DFT-PBE gives AlB2-type YB2 (P6/mmm) a resistivity times mean free path, ρλ (in the basal plane) of 10.48 10⁻¹⁶ Ω m² and a resistivity times mean free path, ρλ (along c) of 14.41 10⁻¹⁶ Ω m².
DFT (LDA) gives hexagonal CuCoS₂ (P6̄m2, hexagonal) (remark: doubtful: it includes the strain energy of another functional's geometry) an energy of formation of -0.17 eV per atom.
DFT-PBEsol gives baddeleyite titania ((010) biaxial strain, ε = -1%) an energy relative to the unstrained cell of 2.208 meV/atom and a mean in-plane stress, positive in tension of -3.052 GPa.
DFT (LDA) gives monoclinic ordered Zr₀.₅Hf₀.₅Si (P2₁/m, monoclinic) a density of states within about 0.2 eV of the Fermi level of 0.249 states/eV per atom.
rSCAN gives SiSn (F-43m) (+2% uniaxial strain along [111], other dimensions held) a mean electron mass of 0.14 electron masses.
DFT-PBEsol predicts that monoclinic In₅AlSb₆ (Cm, monoclinic) has an energy of formation of -0.08 eV per atom.
r2SCAN+D3(BJ) gives PbMg3S2Se2 (Cmmm) a volume of 21.1 Å³ per atom.
PBE+D4 predicts that monoclinic ordered In₀.₂₅Ga₀.₇₅As (Cc, monoclinic) (remark: doubtful: it includes the strain energy of another functional's geometry) has an energy relative to the Cm order with 42% unlike pairs of -2.716 meV/atom.
DFT-PBEsol gives MgZn5O6 (P3m1) (+2% biaxial strain in the (0001) plane, other dimensions held) a mean electron mass of 0.17 electron masses.
optB88-vdW gives tetragonal KTlTeCl₆ (P4₂/mmc, tetragonal) a calculated band gap of 2.16 eV.
DFT-PBE gives orthorhombic GeSi₂ (Imma, orthorhombic) (at 6 gigapascals) a hole mass (harmonic mean over directions) of 0.196 m_e.
DFT-PBE gives tetragonal Sr₂TiRuO₆ (P4/mmm, tetragonal) a net moment of 0.01 μB per atom.
r2SCAN+D3(BJ) gives Hg2SO4 (P2/c) (-3% biaxial strain in the (001) plane) a mean electron mass of 0.40 electron masses.
DFT-PBEsol gives tetragonal TiAgGa₂ (P4/mmm, tetragonal) a volume of 15.6 Å³ per atom.
DFT-PBEsol predicts that PbZrO3 (Amm2) has an energy relative to the Pbam structure of 10.54 meV/atom.
DFT-PBEsol gives wurtzite lithium chloride (shear strain of +4.5% between the [0001] and [112̄0] directions) a static permittivity of 4.6. Experiment gives unstrained LiCl (Fm-3m) a static permittivity of 11.86 (293 K).
DFT-PBE predicts that hexagonal Hf₂Al₃C₄ (P6₃/mmc, hexagonal) has a density of 7.546 g/cm³, a mean distance to the nearest neighbour of 2.106 Å, a lattice constant a of 3.337 Å, a lattice constant c of 22.17 Å and a mean distance from the Hf site to its 6 nearest neighbours of 2.387 Å.
non-SCC DFTB+LJ (tight binding) predicts that h-BN (P63/mmc) (-2% biaxial strain in the (0001) plane) has a calculated band gap of 3.45 eV. Measurements on unstrained BN (hexagonal, P63/mmc) find a band gap of 6.4 eV (approximate).
DFT-PBE predicts that monoclinic CoNi₃Si₄ (Pm, monoclinic) (at 4 gigapascals) has a density of states within about 0.2 eV of the Fermi level of 0.286 states/eV per atom.
DFT-r2SCAN predicts that cubic Ba₂CoMoO₆ (Fm3̄m, cubic) ((001) biaxial strain, ε = +1%) (remark: doubtful: the cells may differ in a second way, such as a distortion that only some of them made, so their differences needn't come from the stated change) has a density of states within about 0.2 eV of the Fermi level of 0.289 states/eV per atom, an energy relative to the unstrained cell of -7.045 meV/atom and a mean in-plane stress, positive in tension of 0.181 GPa.
PET-OMat-S (machine-learned potential) gives rhombohedral CdNiS₂ (R3m, rhombohedral) a volume of 20.4 Å³ per atom.
DFT-PBE gives a two-dimensional crystal of NbWReS₆ (in-plane uniaxial ε = +1%, ⊥ shortest lattice translation, other dimensions kept constant) a calculated smallest direct gap of 1.361 eV.
DFT-r2SCAN gives cubic LiSrTiH₆ (F4̄3m, cubic) (-3% [111] uniaxial strain) a net moment of 0.11 μB per atom.
PET-OMat-S (machine-learned potential) predicts that trigonal Cd₃S₂Se (P3m1, trigonal) (at 3 gigapascals) has a bulk modulus of 64 GPa.
DFT-PBE predicts that rhombohedral ZnBi₂GeO₆ (R3, rhombohedral) (using the ZnBi₂SnO₆ cell parameters) (remark: doubtful) has a hole mass (harmonic mean over directions) of 2.797 m_e.
MACE-MPA-0 (machine-learned potential) predicts that monoclinic La₄CuAlO₈ (C2/m, monoclinic) has a lowest optical phonon at the zone centre (negative if imaginary) of -89.03 cm⁻¹.
WC gives tetragonal CoAl₃ (P4₂/mnm, tetragonal) (using the CoGa₃ cell parameters) a density of states within about 0.4 eV of the Fermi level of 0.350 states/eV per atom.
DFT-PBE predicts that C15 CaPd2 (Fd-3m) (at 1.5 GPa) has a volume of 19.1 Å³ per atom.
DFT-PBE predicts that monoclinic ZrTiV₂Co₄Si₄ (Pm, monoclinic) has a shortest distance from Si to its first shell of neighbours of 2.247 Å and a longest distance from Si to its first shell of neighbours of 2.704 Å.
DFT-PBE predicts that tetragonal LiCo₄Ge₆ (I4̄2m, tetragonal) has an energy of formation of -0.26 eV per atom.
DFT-PBE gives monoclinic WMoGe₂Si₂ (Cm, monoclinic) ((010) biaxial strain, ε = -1%) a longest distance from Mo to its first shell of neighbours of 2.728 Å and a strain normal to the (010) plane of 0.548 %.
revTPSS gives cubic Sr₂HfGeO₆ (Fm3̄m, cubic) (remark: doubtful: it includes the strain energy of another functional's geometry) an energy of formation of -2.91 eV per atom.